First-principles data

## Si3Sn (#31)
PBEsol results
lowest optical phonon at the zone centre (negative if imaginary): 59.19 cm⁻¹
mean lattice thermal conductivity at 300 K: 34.27 W/(m K)
mean lattice thermal conductivity at 300 K with a single isotope of each element: 37.33 W/(m K)

## InAl4Sb5 (I-4m2)
r²SCAN results
lattice constant a: 4.421 Å
lattice constant c: 31.24 Å
density: 4.523 g/cm³
mean distance to the nearest neighbour: 2.693 Å
shortest distance from Sb to its first shell of neighbours: 2.675 Å
longest distance from Sb to its first shell of neighbours: 2.803 Å

## ZnSc2SnN4 (I-4)
TM results
mean electron mass: 0.47 electron masses

## AuCa2Pt5Y4 (#139)
revTPSS results
remark: doubtful: it includes the strain energy of another functional's geometry
energy of formation: -0.96 eV per atom

## Nb (Fddd)
WC results
density of states within about 0.2 eV of the Fermi level: 1.105 states/eV per atom
mean Fermi velocity: 5.645 10⁵ m/s

## La4P3Sb (Cmmm)
PET-OMat-S (machine-learned potential) results
bulk modulus: 64 GPa

## AlBP2 (R3m), -1% uniaxial strain along [0001]
PBEsol results
lowest optical phonon at the zone centre (negative if imaginary): 126.2 cm⁻¹
mean lattice thermal conductivity at 300 K: 60.42 W/(m K)
lattice thermal conductivity across the c axis at 300 K: 61.66 W/(m K)
lattice thermal conductivity along the c axis at 300 K: 57.96 W/(m K)
mean lattice thermal conductivity at 300 K with a single isotope of each element: 61.24 W/(m K)

## Ag2CuMo2 (#107), at p = 8 GPa
HSE12s+SOC results
computed band gap: 0.00 eV

## Ga2PtRhTi2 (#187)
SevenNet-l3i5 (machine-learned potential) results
shear modulus (Hill average): 23.65 GPa
Young's modulus (Hill average): 67.82 GPa
elastic constant C11: 237.4 GPa
elastic constant C12: 192.7 GPa
elastic constant C13: 124.8 GPa
elastic constant C33: 207.0 GPa

## AgLi2Sn (#216)
HISS results
density of states within about 0.2 eV of the Fermi level: 0.231 states/eV per atom
mean Fermi velocity: 11.81 10⁵ m/s

## InPt5 (#10)
optB86b-vdW results
density of states within about 0.4 eV of the Fermi level: 0.853 states/eV per atom

## Al4As3In3P4 (#160)
PET-OMat-S (machine-learned potential) results
shear modulus (Hill average): 35.56 GPa
Young's modulus (Hill average): 90.18 GPa
elastic constant C11: 117.6 GPa
elastic constant C12: 41.14 GPa
elastic constant C13: 33.85 GPa
elastic constant C33: 130.9 GPa

## SrO2 (Cmcm)
r²SCAN results
volume: 17.4 Å³ per atom
measured: SrO2 (I4/mmm): volume = 13.76 Å³/atom (diffraction)

## alpha-quartz silica (#154)
r2SCAN+rVV10 results
computed smallest direct gap: 6.791 eV
measured: SiO2 (P42/mnm): optical gap = 8.75 eV (single crystal, 290 K, optical absorption threshold)

## Li3YAs2 (P-3m1)
r²SCAN results
volume: 17.5 Å³ per atom

## BaCdRu2 (#166)
PET-OMat-S (machine-learned potential) results
volume: 27.0 Å³ per atom

## GaN4Sc3 (#139), at p = 10 GPa
r²SCAN results
remark: without LO-TO splitting
top optical phonon: 606 cm⁻¹

## RbS2Y (#194), biaxial ε∥ = +0.75%, (10-10) plane
HSE06+BSE results
binding energy of the lowest direct exciton: 0.586 eV
energy of the lowest bright exciton: 3.438 eV
refractive index at 589 nm with excitons: 2.380

## InGa2AlSb4 (R3m)
r²SCAN results
density: 5.221 g/cm³
mean distance to the nearest neighbour: 2.679 Å
lattice constant a: 4.417 Å
lattice constant c: 43.38 Å
mean distance from the Sb site to its 4 nearest neighbours: 2.708 Å

## L10 CoPt, +2% uniaxial strain parallel to [001]
TM results
volume: 13.2 Å³ per atom
measured: unstrained CoPt (P4/mmm): volume = 13.34 Å³/atom (diffraction)

## r-boron nitride (#160), biaxial ε∥ = +1.5%, (0001) plane
PBEsol on HSE06 bands + SOC results
electron mobility at 300 K (normal to the strained plane): 171.4 cm²/(V s)
hole mobility at 300 K (mean over directions): 127.9 cm²/(V s)
hole mobility at 300 K (in the strained plane, on average): 178.1 cm²/(V s)
hole mobility at 300 K (normal to the strained plane): 27.43 cm²/(V s)
measured: BN (cubic, F-43m): hole mobility = 500 cm²/(V s) (300 K, p-type, acceptor concentration 5e18 cm-3); unstrained BN (cubic, F-43m): electron mobility = 200 cm²/(V s) (300 K)

## Ge2SSeTe2 (#156)
HSEsol results
density of states within about 0.2 eV of the Fermi level: 0.587 states/eV per atom

## LaNiCu2 (R3m)
PBEsol results
resistivity times mean free path, ρλ (mean over directions): 16.89 10⁻¹⁶ Ω m²
resistivity times mean free path, ρλ (in the basal plane): 14.15 10⁻¹⁶ Ω m²
resistivity times mean free path, ρλ (along c): 27.56 10⁻¹⁶ Ω m²
Poisson's ratio (Hill average): 0.347
longitudinal speed of sound in a polycrystal: 4.144 km/s
transverse speed of sound in a polycrystal: 2.007 km/s

## Ag3GaIn2Te6 (#5)
AM05 results
remark: doubtful: it includes the strain energy of another functional's geometry
energy of formation: -0.23 eV per atom